Computed values

lithium azide (space group #12) by vdW-DF-cx => unit-cell edge length a 5.554 Å, lattice constant b 3.303 Å, unit-cell parameter c 4.880 Å, lattice angle β 104.92 °; vs lab value: a = 5.627, b = 3.319, c = 4.979 Å (on the paper's own axes)
rutile manganese(II) fluoride (space group #136) by BLYP => unit-cell edge length a 4.979 Å, unit-cell parameter c 3.339 Å; vs lab value: a = 4.87, c = 3.28 Å (rutile)